First-principles data

Within r2SCAN meta-GGA, sodium yttrium orthosilicate (space group Pnma) is found to have a volume of 13.1 Å³/atom. In experiments on NaYSiO4 (Pna21), the volume is 13.04 Å³/atom (diffraction).